Calculated properties

Crystal & Space group & Case & Functional & Remark & Result & measured \\
\hline
BaPbGe$_{2}$O$_{6}$ & P4/mmm & - & DFT (PBEsol) & - & lattice constant a 5.488 Å; lattice constant c 3.880 Å & - \\
SnSi2CGe2 & P3m1 & - & MACE-MPA-0 (machine-learned potential) & - & shear modulus (Hill average) 34.36 GPa; Young's modulus (Hill average) 90.49 GPa; elastic constant C11 138.1 GPa; elastic constant C12 64.06 GPa; elastic constant C13 48.53 GPa; elastic constant C33 142.9 GPa & - \\
InTe & - & Hg substituting for In in a sheet, 1 in 18 & DFT (PBEsol) & doubtful & net spin moment of the cell 0.500 μB; largest spin moment on one atom 0.028 μB & - \\
Sn$_{5}$S$_{7}$Se$_{3}$ & Cm & 2D form, 2-layer-thick film & vdW-DF-cx & - & computed band gap 0.8 eV & bulk SnS1.4Se0.6 (alloy, P-3m1): band gap 1.65 eV (300 K, optical absorption) \\
cubic strontium difluoride(110) & - & 4.1 Å thick & HSE06@PBE & - & computed smallest direct gap 7.766 eV & - \\
MgCdSe2 & P3m1 & (11-20) surface, 8.5 Å film & DFT (LDA) & doubtful: it includes the strain energy of another functional's geometry & surface energy 0.5 J/m² & - \\
KNbO3 & P4mm & - & SevenNet-l3i5 (machine-learned potential) & - & volume 14 Å³ per atom & volume 12.98 Å³/atom (diffraction) \\
ilmenite-type magnesium metagermanate(11$\bar{2}$0) & - & 9.9 Å thick & DFT (PBEsol) & - & electron affinity 4.3 eV & - \\
MoWO$_{6}$ & P4mm & N-on-O substitution (N$_\text{O}$) (next to 1 W), 1 out of 24 & DFT (r2SCAN) & - & net spin moment of the cell 1 μB; largest spin moment on one atom 0.495 μB & - \\
NiCo2S4 & I41/amd & neutral Co-on-Ni antisite, 28-atom cell, from the pure elements & MACE-MPA-0 (machine-learned potential) & - & formation energy 0.1 eV & - \\
Mg$_{2}$Zn$_{2}$S$_{3}$Te & Amm2 & Al-on-Zn substitution (Al$_\text{Zn}$), 1 out of 8 & TPSS & doubtful: it includes the strain energy of another functional's geometry & substitution energy 0.8 eV & - \\
wurtzite zinc telluride(10$\bar{1}$0) & - & 11.3 Å thick & PET-OMAD-S (machine-learned potential) & - & surface energy 0.3 J/m² & ZnTe (F-43m): surface energy 0.56 J/m² ((110) face, fracture energy, fracture experiments) \\
AuIn & P4/mmm & (110) surface, 13.0 Å film & DFT (PBEsol) & - & surface energy 0.5 J/m² & - \\
MgZnGe2O6 & R3 & - & rigid-ion Morse (force field) & - & bulk modulus 189 GPa & - \\
Ge$_{3}$H & - & 2D form, fluorine replacing the outermost hydrogen & hybrid DFT (HSE06) & - & computed band gap 0.9 eV & - \\
Cu$_{2}$InGaO$_{4}$ & P$\bar{3}$m1 & Si-on-Ga substitution (Si$_\text{Ga}$), 1 out of 4 & SevenNet-0 (machine-learned potential) & - & substitution energy -1.1 eV & - \\